Compound  Space group  Case  Functional  Remark  Result  experimental value
Mn3N  -  (11-20) slab, about 8 Å thick, with Re for the outermost Mn  HSE06  -  vacuum work function 4.6 eV  -
LiH3Se2O6  P1  neutral Se interstitial, 72-atom cell  DD-r²SCANH  -  theoretical maximum gap around the Fermi energy 6.054 eV; theoretical E_LUMO − E_HOMO 6.054 eV  undoped LiH3Se2O6 (Pc): optical gap = 4.9 eV (single crystal, 293 K, optical absorption edge)
YRuAl11  P-1  neutral Al vacancy (next to 10 Al), 26-atom cell  PBEsol  -  average DOS within approximately ±0.4 eV of the Fermi level 0.377 states/eV per atom  -
tetragonal GeO8SiSn2  No. 119  -  BLYP  -  V/N 12 Å³/atom  -
monoclinic As2La6P3Sb  No. 12  -  r2SCAN  -  formation energy -1.8 eV per atom  -
(110)-oriented tetragonal Ag4HfSc surface  No. 123  9.9 Å film  MS1  -  average DOS within approximately ±0.2 eV of the Fermi level 0.651 states/eV per atom  -
TiNb3C2P2  P3m1  (11-20) surface, 6.5 Å film  PBEsol  -  vacuum work function 4.1 eV  -
(11-20)-oriented rhombohedral BaHfP2 surface  No. 166  9.7 Å film  LDA  -  average DOS within approximately ±0.2 eV of the Fermi level 0.273 states/eV per atom  -
monoclinic BrCl3W  No. 12  -  HISS  doubtful  theoretical maximum gap around the Fermi energy 1.388 eV  -
monoclinic Ca5In2  No. 15  neutral In interstitial, 28-atom cell  r²SCAN-L  -  average DOS within approximately ±0.4 eV of the Fermi level 0.523 states/eV per atom  -
Ba2SnBi2  P4/mbm  neutral Sn vacancy, 30-atom cell  BEEF-vdW  -  average DOS within approximately ±0.4 eV of the Fermi level 0.458 states/eV per atom  -
NbW3Mo8  Cmmm  V substituting for Mo (next to 6 Mo and 2 Nb), 12.5% V  LDA  -  average DOS within approximately ±0.4 eV of the Fermi level 0.540 states/eV per atom  -
rhombohedral Al8C3N4  No. 166  O substitutional on N (site 2 of 2), 1 in 12  r2SCAN  doubtful  ΔE_sub -0.6 eV  -
(101)-oriented tetragonal Al2NbPt3 surface  No. 123  10.9 Å film  r2SCAN  -  mean distance to the closest neighbouring atom 2.582 angstrom; film thickness measured between the outermost atomic centers 10.47 angstrom; min. internuclear distance 2.500 angstrom  -
LuPO4  P4/nbm  -  r2SCAN  -  cell parameter a 5.357 angstrom; unit-cell edge length c 4.365 angstrom; ρ 7.156 g/cc; mean distance to the closest neighbouring atom 1.683 angstrom; P–neighbour distance averaged over the 4 closest atoms 1.551 angstrom  LuPO4 (I41/amd): density = 6.53 g/cm³
BaMnN3  Cmcm  (100) surface, 6.2 Å film  r2SCAN  doubtful: the cells may differ in a second way, such as a distortion that only some of them made, so their differences needn't come from the stated change  average DOS within approximately ±0.2 eV of the Fermi level 0.245 states/eV per atom; degree of spin polarisation around EF 26.20 %; largest on-site spin moment 2.772 μ_B  -
AgInSe2  Pna21  (100) surface, 11.0 Å film  r²SCAN+rVV10  -  E_vac − E_VBM 5.8 eV  -
rhombohedral GaInSe2  No. 160  Al substitutional on Ga (site 1 of 2), 1 in 8  CAM-B3LYP  -  theoretical maximum gap around the Fermi energy 3.684 eV; theoretical E_LUMO − E_HOMO 3.684 eV  -
tetragonal NaRbS  No. 129  -  WC  -  theoretical band gap 2.3 eV  -
TiHg  -  (101) film, about 14 Å thick, with Ag for the outermost Hg  PBEsol  doubtful  mean distance to the closest neighbouring atom 2.820 angstrom; height difference Δz between the highest and lowest atoms 11.87 angstrom; nearest-neighbor distance between a substituted site and the rest of the film 2.861 angstrom  -
OsTe2  Pnnm  (010) surface, 12.8 Å film  HSE06  -  theoretical Eg^dir 0.530 eV  -
LiCl  P63/mmc  -  r2SCAN  -  V/N 16 Å³/atom  LiCl (Fm-3m): volume = 17.00 Å³/atom (diffraction)
(001)-oriented orthorhombic BaRuY3 surface  No. 51  19.9 Å film  PBEsol  -  average DOS within approximately ±0.2 eV of the Fermi level 1.047 states/eV per atom  -
tetragonal Cu2NiV  No. 119  -  PBEsol  doubtful: it relaxed to a cell whose proportions differ from the given one's by over 8%  net magnetic moment μ 0.3 μB per atom  -